1. AuSn2Sb in R-3m, #166: SCAN+rVV10 ΔE_f -0.09 eV per atom
2. dicobalt carbide in Pnnm, #58, -0.75% equibiaxial strain in (001): hybrid DFT (HSE06) lowest q = 0 optical phonon frequency ν_opt (minus sign if imaginary) 148.8 cm⁻¹
3. ordered Si0.5Ge0.125Sn0.375 in Cmm2, #35: TPSS (remark: doubtful: it includes the strain energy of another functional's geometry) ΔE_f 0.15 eV per atom
4. LuSbO3 in R3m, #160: MACE-MPA-0 (machine-learned potential) V/N 17.1 Å³/atom
5. MnFeCoSn in Pmmm, #47, with the lattice vectors of MnCoRuSn: DFT (PBEsol) density of electronic states g(E) within roughly 0.2 eV on either side of the Fermi level 1.268 states/eV per atom, mean magnitude of the group velocity on the Fermi surface 1.979 10⁵ m/s, DOS spin polarization near E_F -19.59 %, maximum local spin moment 3.017 Bohr magnetons
6. Mg2ZrO4 in Imma: DFT (r2SCAN) lowest q = 0 optical phonon frequency ν_opt (minus sign if imaginary) 96.18 cm⁻¹, one-third of the trace of the high-frequency dielectric tensor 3.444, orientationally averaged refractive index in the long-wavelength limit 1.856
7. GaAlB2N4 in Amm2, #38, +1.6% equibiaxial strain in (001): hybrid DFT (HSE06) theoretical direct band gap 4.354 eV
8. chalcopyrite CuBSe2 in I-42d, -3% biaxial strain in the (100) plane: HISS+SOC lowest q = 0 optical phonon frequency ν_opt (minus sign if imaginary) 72.99 cm⁻¹
9. SnGe in C2/m: MS0 (remark: doubtful: it includes the strain energy of another functional's geometry) ΔE_f 0.14 eV per atom
10. Hf2ZrTiN4 in P3m1: DFT (PBEsol) lowest q = 0 optical phonon frequency ν_opt (minus sign if imaginary) 99.68 cm⁻¹, basal-plane resistivity due to electron-phonon scattering at 300 K 30.13 μΩ·cm, e-ph resistivity at 300 K (I ∥ c) 9.869 μΩ·cm, λ_ep 0.363, 300 K electron mean free path 8.648 nm
11. Hf2N2Se in Immm, #71: DFT (PBEsol) (remark: doubtful) CBM effective mass 0.40 m_0
12. ordered BBr0.5I2.5 in Pm, #6, at a pressure of 8 GPa: r2SCAN+D3(BJ) theoretical band-gap energy 1.95 eV
13. BaZnSi in P63/mmc: HISS lowest q = 0 optical phonon frequency ν_opt (minus sign if imaginary) 68.46 cm⁻¹
14. SrCaAu2Zn in Imm2, #44, [001] axis strained uniaxially by +1%: DFT (PBEsol) density of electronic states g(E) within roughly 0.2 eV on either side of the Fermi level 0.457 states/eV per atom, total energy per atom referenced to zero strain 0.480 meV per atom, uniaxial stress (tension positive) 0.619 GPa
15. Zr4CN3 in Pm, #6: DFT (PBEsol) compression modulus 202 GPa
16. HfPt2Si2 in I4/mmm, #139: hybrid DFT (HSE06) density of electronic states g(E) within roughly 0.2 eV on either side of the Fermi level 0.416 states/eV per atom
17. MgGeN2 in Cm: r2SCAN0 theoretical direct band gap 3.807 eV; vs experiment: MgGeN2 (Pna21): band gap 4.28 eV (film, optical transmittance)
18. nickel monoboride in Pnma, #62: hybrid DFT (HSE06) density of electronic states g(E) within roughly 0.2 eV on either side of the Fermi level 0.254 states/eV per atom
19. CaSnS2 in P4/mmm: HLE16 theoretical band-gap energy 0.59 eV
20. Au4Cu3 in I4/mmm, #139: hybrid DFT (HSE06) V/N 15.2 Å³/atom
21. Ca4Mg2Sb3As in Cm, #8: PET-MAD-S 1.6 (machine-learned potential) compression modulus 38 GPa
22. BaAuGaGe2 in I-4m2: optPBE-vdW ΔE_f -0.48 eV per atom
23. Ge2BiNbO6 in R3, #146: r2SCAN+rVV10 cell length a 5.396 angstrom, ρ 5.713 g/cc, average nearest-neighbor distance 1.994 angstrom
24. SnHgS2 in R-3m, #166: DFT (PBEsol) polycrystalline shear modulus in the Voigt-Reuss-Hill approximation 12.89 GPa, Hill-averaged Young's modulus 32.94 GPa, elastic modulus C11 85.14 GPa, elastic modulus C12 27.36 GPa, elastic modulus C13 9.99 GPa, elastic modulus C33 19.45 GPa
25. Ti2NbCu in Fm-3m: DFT (PBEsol) density of electronic states g(E) within roughly 0.2 eV on either side of the Fermi level 0.905 states/eV per atom, mean magnitude of the group velocity on the Fermi surface 2.761 10⁵ m/s, polycrystalline shear modulus in the Voigt-Reuss-Hill approximation 60.68 GPa, Hill-averaged Young's modulus 159.9 GPa, elastic modulus C11 209.2 GPa, elastic modulus C12 114.2 GPa
26. LaInOSe2 in P4/nmm: hybrid DFT (HSE06) theoretical direct band gap 1.862 eV
27. disilver trioxide in Fdd2, #43: hybrid DFT (HSE06) theoretical band-gap energy 1.95 eV
28. ZrNb5C6 in P4/mmm, #123: DFT (PBEsol) density of electronic states g(E) within roughly 0.4 eV on either side of the Fermi level 0.354 states/eV per atom, polycrystalline shear modulus in the Voigt-Reuss-Hill approximation 209.7 GPa, Hill-averaged Young's modulus 511.9 GPa, elastic modulus C11 564.4 GPa, elastic modulus C12 234.0 GPa, elastic modulus C13 113.8 GPa
29. rock-salt InSe in Fm-3m, +1% uniaxial strain along [001]: hybrid DFT (HSE06) theoretical band-gap energy 0.00 eV; vs experiment: unstrained InSe (layered): band gap 1.29 eV (indirect)
30. In4AlGaP2As4 in Cm: hybrid DFT (HSE06) theoretical band-gap energy 0.96 eV
31. Rb2SeCl4IBr in I4mm, -1.2% biaxial strain in the (110) plane: PET-OMat-S (machine-learned potential) V/N 33.7 Å³/atom
32. Rh2CoAl3 in P4/mmm, #123: hybrid DFT (HSE06) lowest q = 0 optical phonon frequency ν_opt (minus sign if imaginary) 120.9 cm⁻¹